Computed values

PBEsol run on CaTiCd4Sb4 (P2/m), +1.2% uniaxial strain along [010] finished: magnetic moment = 0.17 Bohr magnetons per atom
r2SCAN run on MnCd3ScO6 (R-3c) finished: magnetic moment = 0.36 Bohr magnetons per atom
PBE run on ReMo2WS8 (P3m1), +1% (0001) biaxial strain finished: magnetic moment = 0.04 Bohr magnetons per atom
BLYP run on ZnCoTe2 (P-4m2), +1.5% (001) biaxial strain finished: magnetic moment = 0.00 Bohr magnetons per atom
r2SCAN run on Cr3Ag4CuO8 (P2) finished: magnetic moment = 0.07 Bohr magnetons per atom
PBE run on FeSc2LaO6 (R32) finished: magnetic moment = 0.50 Bohr magnetons per atom
PBE run on VNb3O8 (C222) finished: magnetic moment = 0.06 Bohr magnetons per atom
rev-vdW-DF2 run on Re2O4Cl5 (P1) finished: magnetic moment = 0.09 Bohr magnetons per atom
PBEsol run on Ni9Fe2Mn (P-3m1), +0.75% (0001) biaxial strain finished: magnetic moment = 1.19 Bohr magnetons per atom
LDA run on paramelaconite (Cu4O3), +1.2% (001) biaxial strain finished: magnetic moment = 0.08 Bohr magnetons per atom
LAK run on AuNiMn2Sb2 (R3m) finished: magnetic moment = 1.50 Bohr magnetons per atom
LDA run on CrTiCN (Cm), -2.4% biaxial strain in the (001) plane finished: magnetic moment = 0.00 Bohr magnetons per atom
PW91 run on tetragonal molybdenum dioxide finished: magnetic moment = 0.63 Bohr magnetons per atom
PBE run on YGdO2 (R3m), +2% (0001) biaxial strain finished: magnetic moment = 2.12 Bohr magnetons per atom
PBEsol run on RuHfSn2O6 (I4/m) finished: magnetic moment = 0.20 Bohr magnetons per atom
BLYP run on MgNiFe4O8 (R3m), -0.8% biaxial strain in the (0001) plane (remark: not the ground state) finished: magnetic moment = 1.35 Bohr magnetons per atom [lab value: MgNiFe4O8 (alloy, Fd-3m): saturation moment per atom 0.2132 μB (nanostructure, 5 K, SQUID saturation magnetization)]
PBEsol run on Co2Ru (P-3m1), at the lattice parameters of FeCo2 (remark: doubtful) finished: magnetic moment = 0.73 Bohr magnetons per atom
PBEsol run on FePt2Ni (P4/mmm) finished: magnetic moment = 1.20 Bohr magnetons per atom
AM05 run on Mn2GaSi (Pmn21), spins alternating (100) planes finished: magnetic moment = 0.00 Bohr magnetons per atom
r2SCAN run on CoPt (Pm-3m) finished: magnetic moment = 1.22 Bohr magnetons per atom [lab value: CoPt (tetragonal, P4/mmm): saturation moment per atom 1.18 μB]
r2SCAN run on NaFeSn2O6 (C2/c), spins alternating (001) planes finished: magnetic moment = 0.00 Bohr magnetons per atom
PBE run on HfCoSi (F-43m) finished: magnetic moment = 0.00 Bohr magnetons per atom
PBE+D3(BJ) run on VInAs2Cl2 (Amm2) finished: magnetic moment = 0.12 Bohr magnetons per atom
r2SCAN run on Fe6TeSe5 (R3), external pressure of 4 GPa finished: magnetic moment = 0.00 Bohr magnetons per atom
PBE run on NiFeB (Ima2), biaxially strained by +3.6% in the (001) plane, cell otherwise fixed finished: magnetic moment = 0.86 Bohr magnetons per atom
RPBE run on Mn2Cd4Se3Te3 (Pm), biaxially strained by -3.6% in the (001) plane, cell otherwise fixed finished: magnetic moment = 0.83 Bohr magnetons per atom
LAK run on manganese(II,III) oxide (Mn3O4) (Fdd2) finished: magnetic moment = 0.00 Bohr magnetons per atom [lab value: Mn3O4 (I41/amd): saturation moment per atom 0.267 μB (in a field of 10 kOe)]
PBE0 run on MnCd4S5 (P3m1) finished: magnetic moment = 0.50 Bohr magnetons per atom
SCAN run on AuCeSb2 (P4/nmm) finished: magnetic moment = 0.14 Bohr magnetons per atom [lab value: saturation moment per atom 0.4125 μB (single crystal, in a saturating field, along c, 1.5 K, vibrating sample magnetometry up to 30 T)]
r2SCAN run on CoW7 (C2/m) (remark: not the ground state) finished: magnetic moment = 0.28 Bohr magnetons per atom
PW91 run on spinel zinc thiochromite (Fd-3m) finished: magnetic moment = 0.86 Bohr magnetons per atom [lab value: saturation moment per atom 0.8571 μB (single crystal, in a saturating field, 1.5 K, pulsed-field magnetisation)]
PBE run on Co5Ru3Si2Ge2 (Pmm2) finished: magnetic moment = 0.10 Bohr magnetons per atom